HgCd7S6Se2 [P3m1, no. 156]
functional: r²SCAN
mean atomic volume: 26 Å3/atom

C2H6Te6 [P21/c, no. 14]
functional: r2SCAN+D3(BJ)
mean atomic volume: 21 Å3/atom

CrIrTe [Cmcm, no. 63], pressurized to 6 GPa
functional: rVV10
mean atomic volume: 19 Å3/atom

CaAuP [P63/mmc, no. 194]
functional: GGA-PBEsol
mean atomic volume: 20 Å3/atom
experiment: volume = 20.47 Å³/atom (diffraction)